a Nb4B3C2(010) slab (Cmcm) was studied in r²SCAN, where its surface formation energy equals 1.57 J/m².

Bi3Se4 (R-3m) was studied in r2SCAN+D4, where its formation enthalpy equals -0.34 eV atom⁻¹. In experiments on it, the formation enthalpy is -0.3028 eV/atom (powder, 298 K, EMF of concentration cells).

Within r²SCAN, Pt2Ca5 (C2/c) is found to have a cell volume per atom of 29.0 A^3/atom.

a Zn2IrCa3(100) slab (Pnma) was studied in r²SCAN, where its surface formation energy equals 0.67 J/m².